DFT results

At the vdW-DF-cx level, CsGeI3 [R3m] shows an enthalpy of formation of -0.86 eV atom⁻¹. According to optB88-vdW, ThBa3Se7 [#44] has an enthalpy of formation of -1.74 eV atom⁻¹. According to r²SCAN+D4, CsCl-type thallium iodide [#221] has an enthalpy of formation of -0.74 eV atom⁻¹. Measurements on TlI (Cmcm) find a formation enthalpy of -123.8 kJ/mol, or -0.6416 eV/atom (298 K). At the OFR2 level, chalcopyrite copper gallium diselenide shows an enthalpy of formation of -0.51 eV atom⁻¹. When it is measured, the formation enthalpy is -316.6 kJ/mol, or -0.8203 eV/atom. According to rev-vdW-DF2, Sm4GaSbS9 [Aea2] has an enthalpy of formation of -1.66 eV atom⁻¹. According to vdW-DF2, L12-ordered Pt3Co has an enthalpy of formation of -0.06 eV atom⁻¹. At the r²SCAN+D4 level, NaLuS2 [R-3m] shows an enthalpy of formation of -2.12 eV atom⁻¹. According to r²SCAN, CsCl-type AgSc has an enthalpy of formation of -0.27 eV atom⁻¹. Experimentally, AgSc (Pm-3m) has a formation enthalpy of -52.5 kJ/mol. At the MS2 level, NiLuSi3 [#65] shows an enthalpy of formation of -0.54 eV atom⁻¹. According to RPBE, Th3Si2 [#127] has an enthalpy of formation of -0.65 eV atom⁻¹. Measurements on Th3Si2 (P4/mbm) find a formation enthalpy of -279.6 kJ/mol, or -0.5796 eV/atom (298 K). At the MS2 level, ZrCuRbSe3 [#63] shows an enthalpy of formation of -1.19 eV atom⁻¹. According to r²SCAN+rVV10, Rb4GeP4S12 [#15] has an enthalpy of formation of -0.81 eV atom⁻¹. According to PBE0, Ba2ZnWO6 [Fm-3m] has an enthalpy of formation of -2.52 eV atom⁻¹. At the BEEF-vdW level, BaV2O6·H2O [#19] shows an enthalpy of formation of -2.26 eV atom⁻¹. According to HSEsol, barium nickel tantalate [#164] has an enthalpy of formation of -3.02 eV atom⁻¹. At the DFT-LDA level, C40 niobium disilicide shows an enthalpy of formation of -0.64 eV atom⁻¹. Experimentally, it has a formation enthalpy of -32.1 kcal/mol, or -0.464 eV/atom (298 K). At the optB88-vdW level, zirconium triselenide [#11] shows an enthalpy of formation of -1.10 eV atom⁻¹. According to HSE, Nb3Se5Cl7 [#11] (remark: it relaxed far from the starting structure) has an enthalpy of formation of -1.13 eV atom⁻¹. According to DFT-LDA, rhombohedral bismuth triiodide has an enthalpy of formation of -0.42 eV atom⁻¹. In experiments on it, the formation enthalpy is -151 kJ/mol (298 K). According to r²SCAN, corundum-type Ta2Mg4O9 has an enthalpy of formation of -3.10 eV atom⁻¹. At the revTPSS level, γ-TiAl [P4/mmm] shows an enthalpy of formation of -0.41 eV atom⁻¹. In the lab, TiAl (P4/mmm) shows a formation enthalpy of -72.7 kJ/mol. At the r²SCAN level, Ba3P3O10Cl [#29] shows an enthalpy of formation of -2.95 eV atom⁻¹. At the PBE0 level, LaCsP4O12 [#4] shows an enthalpy of formation of -2.60 eV atom⁻¹. At the RPBE level, chromium(II) chloride [#58] (remark: it relaxed far from the starting structure) shows an enthalpy of formation of -1.02 eV atom⁻¹. Experimentally, it has a formation enthalpy of -94.5 kcal/mol (orthorhombic, 298 K).